First-principles data

We ran r2SCAN on tetragonal lanthanum oxide fluoride and found that its formation enthalpy is -4.07 eV atom⁻¹. As measured, LaOF (R-3m) has a formation enthalpy of -1211 kJ/mol (powder, 298 K, oxide melt drop solution calorimetry).

We ran r2SCAN on LiScO$_2$ (lithium scandium oxide) (I4$_1$/amd) and found that its modulus of rigidity is 87 GPa and its Young's modulus of elasticity is 214 GPa.